DFT results

A neutral Li vacancy in LiH (space group Fm-3m) (54-atom cell) was studied in DFT (PBE) (remark: doubtful), where its net spin magnetic moment per cell equals 0.000 μ_B and its maximum site-projected spin moment equals 0.000 μ_B. a (010)-oriented monoclinic zirconium dioxide surface (5.2 Å film) was studied in HSE06@PBE, where its calculated lowest direct bandgap equals 3.696 eV. As measured, bulk ZrO2 (monoclinic, P21/c) has a smallest direct gap of 5.3 eV (electron energy loss spectroscopy). monoclinic Se4SnTa (space group P2/m, No. 10) was studied in PBE+D3(BJ), where its unit-cell parameter a equals 5.901 Å, its length of lattice vector b equals 3.630 Å and its lattice constant c equals 6.770 Å. The neutral sulfur vacancy (V_S) (site 1 of 4) in monoclinic Cd3S4Zn (space group Cm, No. 8) (32-atom cell) was studied in B3LYP, where its calculated widest band gap in the vicinity of the Fermi level equals 2.366 eV and its calculated HOMO-LUMO gap equals 2.366 eV. Within DFT (PBEsol), a (001)-oriented monoclinic GeNiPdSi surface (space group P21, No. 4) (5.6 Å film) is found to have a N(E) within ~0.2 eV of E_F of 0.495 states/eV per atom. rhombohedral CuGe3PdSi (space group R3m, No. 160) was studied in r2SCAN+rVV10 (remark: doubtful: the cell and its end members may not have kept one structure), where its excess enthalpy over a mechanical mixture of R-3m PdCuSi4 and R-3m PdCuGe4 equals 17.24 meV/atom. Neutral tellurium on the antimony site (Te_Sb) (site 2 of 4) in monoclinic Ge2S3Sb6SnTe9 (space group Cm, No. 8) (42-atom cell, from the pure elements) was studied in rVV10, where its ΔE_f equals 1.01 eV. Within PET-OMat-S (machine-learned potential), a (100)-oriented orthorhombic MoSi2Ti surface (space group Pmn21, No. 31) (7.9 Å film) is found to have a γ_surf of 1.82 J m-2. orthorhombic sodium selenate (space group Fddd, No. 70) was studied in DFT-LDA, where its volume equals 13.1 Å3/atom. As measured, it has a volume of 13.94 Å³/atom (diffraction). Within HSE06@PBE, a (110)-oriented tetragonal GeSeSnTe surface (space group P4mm, No. 99) (11.8 Å film) is found to have an EA of 3.56 eV. Zinc substituting for silicon (Zn_Si) in orthorhombic GeSiTi (space group Fdd2, No. 43) (1 in 12) was studied in DFT (PBEsol), where its N(E) within ~0.4 eV of E_F equals 0.408 states/eV per atom. a (001)-oriented β-zinc diphosphide surface (7.4 Å film) was studied in HSE06@PBE (remark: doubtful: the step to a band edge, which was taken from another method's bands, may not hold here), where its calculated energy gap equals 0.51 eV. Measurements on bulk ZnP2 (P21/c) find a band gap of 1.6 eV (a direct gap, at an unstated temperature, from exciton absorption spectra). ZrTiSeS5 (space group Pm) was studied in HSE06 hybrid DFT, where its calculated energy gap equals 1.42 eV. Within DFT (PBE), a (100)-oriented orthorhombic PtSi2Ti surface (space group Pmn21, No. 31) (6.0 Å film) (remark: doubtful: it includes the strain energy of another functional's geometry) is found to have a γ_surf of 1.08 J m-2. Within DFT (PBE), B2 IrAl (space group Pm-3m) (remark: doubtful) is found to have a N(E) within ~0.2 eV of E_F of 0.236 states/eV per atom. Ag substituting for Cd in D019 MgCd3 (space group P63/mmc) (1 in 18) was studied in DFT (PBEsol), where its unit-cell parameter a equals 6.193 Å, its lattice constant c equals 4.874 Å, its average distance from the impurity site to the 12 nearest atoms equals 3.023 Å and its atomic volume change ΔΩ/Ω_0 equals -1.647 %. Within LAK, tetragonal MoO6W (space group P4mm, No. 99) is found to have a calculated widest band gap in the vicinity of the Fermi level of 0.603 eV and a calculated HOMO-LUMO gap of 0.603 eV. a (11-20)-oriented hexagonal ScY surface (space group P-6m2, No. 187) (10.3 Å film) was studied in DFT-LDA (remark: doubtful: it includes the strain energy of another functional's geometry), where its γ_surf equals 1.27 J m-2. Within DFT (PBE), rhombohedral N2Zr3 (space group R-3c, No. 167) is found to have a unit-cell parameter a of 5.656 Å and a lattice constant c of 15.73 Å. A 2D form of monoclinic SSb2Te2 (space group C2/m, No. 12) (1 layer) was studied in r2SCAN+D3(BJ) (remark: doubtful: it includes the strain energy of another functional's geometry), where its E_form equals -0.12 eV per atom. The (100) surface of MgGeO3 (space group C2/m) (16.0 Å film) was studied in DFT (PBEsol), where its mean nearest-neighbour distance equals 1.873 Å, its slab thickness between the outermost nuclei equals 14.88 Å and its shortest interatomic distance equals 1.757 Å. Within DFT-LDA, zinc-blende AlAs (space group F-43m) is found to have a volume of 22.4 Å3/atom. Experimentally, it has a volume of 22.67 Å³/atom (diffraction). Within r2SCAN meta-GGA, a (11-20)-oriented trigonal BeCdSe3Zn surface (space group P3m1, No. 156) (5.9 Å film) is found to have a mean nearest-neighbour distance of 2.336 Å, a slab thickness between the outermost nuclei of 4.737 Å and a shortest interatomic distance of 2.155 Å. tetragonal Br2Cl4Cs2PbSn (space group I4/mmm, No. 139) was studied in r2SCAN meta-GGA, where its volumetric mass density equals 3.991 g/cm^3, its mean nearest-neighbour distance equals 3.050 Å, its unit-cell parameter a equals 7.940 Å, its lattice constant c equals 11.79 Å, its average distance between Br and its 2 nearest neighbours equals 2.948 Å and its average distance between Cl and its 2 nearest neighbours equals 2.807 Å. Gold substituting for nickel (Au_Ni) in rhombohedral Al3CuNiPt (space group R3m, No. 160) (1 in 4) was studied in DFT (PBEsol), where its ΔE_sub equals -0.12 eV. trigonal Hg2MgS3 (space group P3m1, No. 156) was studied in LAK (remark: doubtful: it includes the strain energy of another functional's geometry), where its E_form equals -0.59 eV per atom. hexagonal MoS2Se2Ta (space group P-6m2, No. 187) was studied in PBE+D3(BJ), where its unit-cell parameter a equals 3.285 Å and its lattice constant c equals 12.36 Å. a (010)-oriented monoclinic PdSi2Ti surface (space group P21/m, No. 11) (7.0 Å film) was studied in DFT (PBEsol), where its γ_surf equals 1.58 J m-2. Chlorine substituting for sulfur (Cl_S) (site 2 of 3) in trigonal LiS6Ti3 (space group P-3m1, No. 164) (1 in 18) was studied in GFN1-xTB (tight binding), where its N(E) within ~0.4 eV of E_F equals 0.822 states/eV per atom. Within DFT (PBEsol), the (010) surface of HfPtGe2 (space group Pmn21) (11.5 Å film) is found to have a mean nearest-neighbour distance of 2.603 Å, a slab thickness between the outermost nuclei of 9.987 Å and a shortest interatomic distance of 2.526 Å. K2SbNbO6 (space group Fm-3m) was studied in DFT (PBE), where its E_form equals -2.06 eV per atom. Within r2SCAN+D3(BJ), a 2D form of rhombohedral STeW (space group R3m, No. 160) (2 layers) is found to have a cleaving energy of 0.63 J m-2.